1. InSbO3 (Pna21): DFT (PBEsol) V/N 18.1 Å³/atom
2. orthorhombic indium orthovanadate: DFT (r2SCAN) V/N 13.6 Å³/atom; vs measured: volume = 13.53 Å³/atom (diffraction)
3. Hf2VMo2 (R-3m): DFT (r2SCAN) V/N 17.3 Å³/atom
4. Cs2LiInCl6 (P-3m1), [1-100] axis strained uniaxially by +0.75%: DFT (r2SCAN) V/N 29.2 Å³/atom; vs measured: unstrained Cs2LiInCl6 (R-3m): volume = 28.02 Å³/atom (diffraction)
5. MgLu3O (Pm-3m): hybrid DFT (HSE06) V/N 21.0 Å³/atom
6. W3Mo6Mn2Cr (Imm2): MACE-MPA-0 (machine-learned potential) V/N 14.9 Å³/atom
7. chalcopyrite CdSiAs2 (I-42d), +2% biaxial strain in the (100) plane: hybrid DFT (HSE06) V/N 24.5 Å³/atom
8. AgInSb (Fmmm): SG4 V/N 22.7 Å³/atom
9. TlTaF6 (R-3): DFT (r2SCAN) V/N 26.2 Å³/atom
10. copper(II) metaborate (C2/c): PET-OMat-S (machine-learned potential) (remark: not the ground state) V/N 8.3 Å³/atom; vs measured: CuB2O4 (I-42d): volume = 8.82 Å³/atom (diffraction)
11. Cs2LiScCl6 (Fm-3m): DFT (LDA) V/N 24.4 Å³/atom; vs measured: Cs2LiScCl6 (R-3m): volume = 27.66 Å³/atom (diffraction)
12. Ag2CdPbS2Se2 (Fmm2): HSE12+SOC V/N 27.0 Å³/atom
13. RuIr2 (P-3m1): r2SCAN+rVV10 V/N 13.9 Å³/atom
14. In3Al2N3As2 (R3m): PET-OMat-S (machine-learned potential) V/N 18.5 Å³/atom
15. InB3P2Sb2 (P3m1): PET-OMat-S (machine-learned potential) V/N 18.4 Å³/atom
16. RbTl2NbSe4 (I-42m): vdW-DF-cx V/N 31.8 Å³/atom
17. HfZr2SnC4 (P3m1): PET-OMAD-S (machine-learned potential) V/N 16.0 Å³/atom
18. PtPdAgIn (Pmmm): DFT (r2SCAN) V/N 16.6 Å³/atom
19. Rh2In2Sn (P-3m1), (0001) biaxial strain, ε = -1.5%: SevenNet-l3i5 (machine-learned potential) V/N 19.8 Å³/atom
20. Li2BeSiTe4 (I-4), at 2 GPa: DFT (r2SCAN) V/N 26.1 Å³/atom
21. LiAgIn2SeS3 (P1): HSE12s V/N 24.6 Å³/atom
22. InGeTe2 (R-3m), -0.5% uniaxial strain along [1-100]: DFT (LDA) V/N 27.0 Å³/atom
23. In2Al3As3P2 (R3m): r2SCAN+D4 V/N 23.8 Å³/atom
24. 4H hexagonal metallic silver, [11-20] axis strained uniaxially by +2.4%: DFT (PBEsol) V/N 16.8 Å³/atom; vs measured: unstrained Ag (P63/mmc): volume = 18.04 Å³/atom (diffraction)
25. Ti3MoSi2Ge2 (Pmm2): SCAN+rVV10 V/N 15.2 Å³/atom
26. Sr2Y (R-3m): HISS V/N 47.5 Å³/atom
27. Sn3GeO8 (P-4m2), at a pressure of 10 GPa: DFT (PBEsol) V/N 12.3 Å³/atom
28. cubic monocalcium silicate perovskite: TM V/N 9.2 Å³/atom; vs measured: CaSiO3 (P-1): volume = 12.18 Å³/atom (diffraction)
29. In4AlSb5 (I-4m2): revTPSS V/N 33.9 Å³/atom
30. HfAl2Mn3 (P4/mmm): MACE-MPA-0 (machine-learned potential) V/N 14.2 Å³/atom
31. cubic titanium(IV) oxide (Fm-3m): DFT (r2SCAN) V/N 9.2 Å³/atom; vs measured: TiO2 (P42/mnm): volume = 10.41 Å³/atom (diffraction)
32. RbLiZnO2 (P3m1): DFT (r2SCAN) V/N 13.5 Å³/atom